DFT-r2SCAN run on GaMg2PN4 (Pc) finished: volume = 11 Å³ per atom
r²SCANh run on La12BiSb3O28 (C2/m) finished: volume = 15 Å³ per atom
r²SCAN+rVV10 run on tin(II) oxide (SnO) (Pmn21) finished: volume = 19 Å³ per atom [experiment: SnO (P4/nmm): volume 17.46 Å³/atom (diffraction)]
r²SCAN+rVV10 run on Ga3CuBa (Cmcm) finished: volume = 21 Å³ per atom